DFT results

According to r2SCAN, potassium copper fluoride (KCu3F9) [Amm2, orthorhombic] has a V/N of 13.3 Å³ per atom.
According to r2SCAN+rVV10, LiCa2BiSe4 [P2/m] has a V/N of 25.1 Å³ per atom.
At the r2SCAN level, TiAgZn2 [P4/mmm] shows a V/N of 15.5 Å³ per atom.
At the r2SCAN+rVV10 level, cobalt tin tantalum selenide (Co2SnTa4Se12) [C2/m, monoclinic] shows a V/N of 22.4 Å³ per atom.
At the r2SCAN level, La3ScIn2 intermetallic [Cmmm, orthorhombic] shows a V/N of 30.7 Å³ per atom.
At the r2SCAN level, lanthanum zirconium nitride (La4ZrN5) [I4, tetragonal] shows a V/N of 17.2 Å³ per atom.
According to r2SCAN, niobium vanadium boride (NbV4B6) [Cmmm, orthorhombic] has a V/N of 9.1 Å³ per atom.
At the r2SCAN+rVV10 level, C10H6Cl6HgN2 [P-4b2] shows a V/N of 14.8 Å³ per atom.
According to r2SCAN, CdAs [Pbca] has a V/N of 24.0 Å³ per atom.
At the r2SCAN level, CrNiSi [P-62m] shows a V/N of 12.2 Å³ per atom.
At the r2SCAN+rVV10 level, Ag3CsSeS [P3m1, trigonal] shows a V/N of 30.1 Å³ per atom.
At the r2SCAN+rVV10 level, C6H11N3O3 [P21, monoclinic] shows a V/N of 8.9 Å³ per atom. When C6H11N3O3 (P21) is measured, the volume is 9.46 Å³/atom (296 K, diffraction).
At the r2SCAN+rVV10 level, K2Cu2Te5 [Cmcm] shows a V/N of 29.0 Å³ per atom.
According to r2SCAN, Sr3ScIn4 intermetallic [P4/mmm, tetragonal] has a V/N of 30.2 Å³ per atom.
At the r2SCAN+U level, 2H-caesium nickel fluoride shows a V/N of 17.6 Å³ per atom. Experiment gives it a volume of 17.60 Å³/atom (diffraction).
At the r2SCAN+U level, Ce(HSO4)3 [P63] shows a V/N of 11.9 Å³ per atom.
According to r2SCAN, PrCoGa intermetallic [Pnma, orthorhombic] has a V/N of 19.8 Å³ per atom. Experimentally, it has a volume of 19.17 Å³/atom (diffraction).
At the r2SCAN level, barium americium titanium oxide (Ba2AmTiO6) [Fm-3m, cubic] shows a V/N of 14.7 Å³ per atom.
At the r2SCAN level, Ba2SeO5 [I4mm, tetragonal] shows a V/N of 17.1 Å³ per atom.
According to r2SCAN, chromium gallium carbide [R3m, rhombohedral] has a V/N of 11.4 Å³ per atom.
According to r2SCAN, calcium palladium gold nitride (Ca2PdAuN) [P4/mmm, tetragonal] has a V/N of 19.0 Å³ per atom.
At the r2SCAN level, RbCoNbS3 [P21/m] shows a V/N of 21.7 Å³ per atom.
At the r2SCAN+rVV10 level, SnGeO3 [R-3, rhombohedral] shows a V/N of 14.6 Å³ per atom.
According to r2SCAN+rVV10, C12H25NO13 [P1, triclinic] has a V/N of 7.7 Å³ per atom.
According to r2SCAN, Ca2MgIr2Al intermetallic [Ibam, orthorhombic] has a V/N of 20.7 Å³ per atom.
According to r2SCAN, RhPt2Sn4 intermetallic [R-3m, rhombohedral] has a V/N of 20.9 Å³ per atom.
At the r2SCAN+rVV10 level, ZnGdFrPo3 [Cmcm, orthorhombic] shows a V/N of 39.0 Å³ per atom.
At the r2SCAN level, Mg5Pd intermetallic [P-62m, hexagonal] shows a V/N of 19.4 Å³ per atom.
At the r2SCAN+U level, Mn2Ge2O7 [C2/m, monoclinic] shows a V/N of 11.7 Å³ per atom.
At the r2SCAN level, praseodymium erbium sulfide (PrEr3S6) [P21/m, monoclinic] shows a V/N of 23.3 Å³ per atom.
At the r2SCAN+rVV10 level, Ce4AsTe3 [I4/mmm, tetragonal] shows a V/N of 31.7 Å³ per atom.
According to r2SCAN+rVV10, potassium calcium protactinium selenide (K3Ca2PaSe6) [C2/m, monoclinic] has a V/N of 29.2 Å³ per atom.